Formula, Symmetry, Case, Functional, Remark, V/N [Å³/atom], measured
beta-pyrochlore RbOs2O6, -, under biaxial strain of -2.25% in the (001) plane, MACE-MPA-0 (machine-learned potential), -, 14.6, "unstrained RbOs2O6 (Fd-3m): volume 14.34 Å³/atom (2 K, diffraction)"
GaAl2, "I4/mmm, no. 139", pressurized to 5 GPa, MS2, -, 15.6, -
Zr2Co2In, "P4/mbm, no. 127", under uniaxial strain of -1.5% in the [100] direction, DFT-PBEsol, -, 16.3, -
ordered Mg0.5Zn0.5O, "P3m1, no. 156", -, vdW-DF-cx, -, 12.1, -
Ca6PAsCl6, "P4/mmm, no. 123", -, PET-OMAD-S (machine-learned potential), -, 25.8, -
BiSb, F-43m, -, PBE+D3(BJ), -, 44.4, -
Rb2S3, "Cmc21, no. 36", -, DFT-PBE, -, 31.0, volume 30.28 Å³/atom (diffraction)
Ru2CoNiSi8, "Cm, no. 8", under uniaxial strain of -1% in the [010] direction, DFT-PBEsol, -, 13.5, -
LiScF4, R-3m, -, PET-MAD-S 1.6 (machine-learned potential), -, 11.0, -
LiNiOS, "R3m, no. 160", -, DFT-PBEsol, -, 11.0, -
AlB5N6, Cm, -1.2% biaxial strain in the (100) plane, DFT (LDA), -, 6.3, -
TiWNi4, "C2/m, no. 12", under biaxial strain of +1% in the (010) plane, MACE-MPA-0 (machine-learned potential), -, 12.6, -
wurtzite GaAs, P63mc, -, DFT (LDA), -, 22.3, GaAs (F-43m): volume 22.59 Å³/atom (diffraction)
SnGe2O6, "C2, no. 5", under biaxial strain of -2% in the (010) plane, DFT (LDA), doubtful: it relaxed to a cell whose proportions differ from the given one's by over 8%, 12.7, -
Al4TeSe2S, P3m1, -, PET-OMAD-S+D3(BJ) (machine-learned potential), -, 23.9, -
Mg2BiSbN4, "I-4m2, no. 119", -, DFT-PBE, -, 13.1, -
CuSO4, "F-43m, no. 216", pressurized to 1.5 GPa, DFT (r2SCAN), -, 19.3, CuSO4 (Pnma) at ambient pressure: volume 11.36 Å³/atom (diffraction)
TaAg3, "Pm-3m, no. 221", under uniaxial strain of +3% in the [111] direction, DFT-PBE, -, 18.2, -
γ-TiH, "P42/mmc, no. 131", pressurized to 5 GPa, DFT (LDA), -, 9.1, -
ordered Ta0.25Nb0.75N, "R-3m, no. 166", -, DFT (LDA), -, 10.4, -
Ag2Pb, "P6/mmm, no. 191", -, DFT (r2SCAN), -, 21.8, -
Mn2FeNi9, "Cmmm, no. 65", under biaxial strain of +1% in the (001) plane, MEAM (force field), -, 11.4, -
Ge2ZrHfO6, Pmm2, -, DFT (r2SCAN), -, 13.8, -
AuCuSn2, "P3m1, no. 156", under uniaxial strain of -1% in the [0001] direction, DFT-PBEsol, -, 20.2, -